L12-ordered CoPt3, +3% biaxial strain in the (001) plane, other dimensions held
functional: DFT (PBEsol)
remark: without LO-TO splitting
highest optical phonon frequency at Γ: 177 cm^-1

Al3NiRu2 (space group P-3m1, trigonal), at 5 GPa
functional: DFT (PBEsol)
remark: without LO-TO splitting
highest optical phonon frequency at Γ: 377 cm^-1

In3Al3Sb2As4 (space group P3m1), at 1 GPa
functional: r2SCAN meta-GGA
remark: without LO-TO splitting
highest optical phonon frequency at Γ: 375 cm^-1

2H-CuGaO2 (space group P63/mmc, hexagonal)
functional: r2SCAN meta-GGA
remark: without LO-TO splitting
highest optical phonon frequency at Γ: 767 cm^-1
lab value: CuGaO2 (rhombohedral delafossite, R-3m): highest zone-centre phonon 729 cm⁻¹ (Raman spectroscopy)

NPSe (space group I212121, orthorhombic)
functional: DFT-LDA
remark: without LO-TO splitting
highest optical phonon frequency at Γ: 1092 cm^-1

Cd3Zn3SeTe5 (space group P3m1), at 1.5 GPa
functional: Stillinger-Weber (force field)
remark: without LO-TO splitting
highest optical phonon frequency at Γ: 296 cm^-1

AsBaHZn (space group P4/nmm, tetragonal)
functional: DFT (PBEsol)
remark: without LO-TO splitting
highest optical phonon frequency at Γ: 838 cm^-1

Ca2AgMg (space group Amm2)
functional: r2SCAN meta-GGA
remark: without LO-TO splitting
highest optical phonon frequency at Γ: 237 cm^-1

LaPtZn (space group P-6m2, hexagonal)
functional: PET-OMAD-S (machine-learned potential)
remark: doubtful: it relaxed to a cell whose proportions differ from the given one's by over 8%; without LO-TO splitting
highest optical phonon frequency at Γ: 175 cm^-1

NiAs-type CuSn, +2.4% biaxial strain in the (10-10) plane
functional: HSE03
remark: without LO-TO splitting
highest optical phonon frequency at Γ: 197 cm^-1

rhombohedral Al4C3, +2.25% shear strain between [1-100] and [0001]
functional: r2SCAN meta-GGA
remark: without LO-TO splitting
highest optical phonon frequency at Γ: 883 cm^-1
lab value: unstrained Al4C3 (R-3m): highest zone-centre phonon 864.4 cm⁻¹ (powder, Raman)

As3B4In2Sb3 (space group P3m1, trigonal)
functional: PET-OMAD-S (machine-learned potential)
remark: without LO-TO splitting
highest optical phonon frequency at Γ: 628 cm^-1

Y2PdGe (space group Amm2)
functional: DFT (PBEsol)
remark: without LO-TO splitting
highest optical phonon frequency at Γ: 197 cm^-1

Al2La6O (space group Fm-3m, cubic), +1.5% uniaxial strain along [110]
functional: HSE06 hybrid DFT
remark: without LO-TO splitting
highest optical phonon frequency at Γ: 304 cm^-1

In5AlN6 (space group Cmmm)
functional: r2SCAN meta-GGA
remark: without LO-TO splitting
highest optical phonon frequency at Γ: 605 cm^-1

BRu3Zr (space group Pm-3m, cubic)
functional: r2SCAN meta-GGA
remark: without LO-TO splitting
highest optical phonon frequency at Γ: 628 cm^-1

AuZn5 (space group P-62m, hexagonal), at 2.5 GPa
functional: r2SCAN meta-GGA
remark: without LO-TO splitting
highest optical phonon frequency at Γ: 215 cm^-1

CoSi2 (space group I4/mcm)
functional: SevenNet-0 (machine-learned potential)
remark: without LO-TO splitting
highest optical phonon frequency at Γ: 303 cm^-1

Sr2In2PAs (space group P-6m2), on the lattice of Sr2Au2PAs
functional: PET-OMat-S (machine-learned potential)
remark: without LO-TO splitting
highest optical phonon frequency at Γ: 274 cm^-1

L12 Pd3Ti, -3% uniaxial strain along [111]
functional: DFT (PBEsol)
remark: without LO-TO splitting
highest optical phonon frequency at Γ: 239 cm^-1

Y2Sc2AlN5 (space group R3m), +2% uniaxial strain along [1-100]
functional: DFT (PBEsol)
remark: without LO-TO splitting
highest optical phonon frequency at Γ: 635 cm^-1

Cs2La2SSe3 (space group P3m1, trigonal), +1.5% biaxial strain in the (0001) plane
functional: r2SCAN meta-GGA
remark: without LO-TO splitting
highest optical phonon frequency at Γ: 225 cm^-1

S4TeZn5 (space group P3m1, trigonal), -3% uniaxial strain along [1-100]
functional: Stillinger-Weber (force field)
remark: without LO-TO splitting
highest optical phonon frequency at Γ: 459 cm^-1

GeSi2 (space group Imma), +0.5% uniaxial strain along [010]
functional: DFT (PBEsol)
remark: without LO-TO splitting
highest optical phonon frequency at Γ: 492 cm^-1

Al2As6BGa3 (space group P3m1, trigonal)
functional: DFT-LDA
remark: without LO-TO splitting
highest optical phonon frequency at Γ: 637 cm^-1

Cu3Nb (space group Pm-3m, cubic)
functional: rVV10
remark: without LO-TO splitting
highest optical phonon frequency at Γ: 189 cm^-1

AgCuPS4 (space group I-4, tetragonal)
functional: HSE06 hybrid DFT
remark: without LO-TO splitting
highest optical phonon frequency at Γ: 556 cm^-1

Ga2In5P7 (space group I-4m2, tetragonal)
functional: DFT (PBEsol)
remark: without LO-TO splitting
highest optical phonon frequency at Γ: 348 cm^-1

Al4AsN2Sb (space group Pmm2, orthorhombic)
functional: r2SCAN meta-GGA
remark: without LO-TO splitting
highest optical phonon frequency at Γ: 632 cm^-1

MgRh2In (space group Fm-3m)
functional: CHGNet 0.3.0 (machine-learned potential)
remark: without LO-TO splitting
highest optical phonon frequency at Γ: 169 cm^-1

Cd3SSe4Zn2 (space group Imm2, orthorhombic), +1.5% biaxial strain in the (001) plane
functional: PET-OMAD-S+D3(BJ) (machine-learned potential)
remark: without LO-TO splitting
highest optical phonon frequency at Γ: 295 cm^-1

HgPbSTe (space group Pmm2, orthorhombic), on the lattice of CdHgSTe
functional: SOGGA
remark: without LO-TO splitting
highest optical phonon frequency at Γ: 303 cm^-1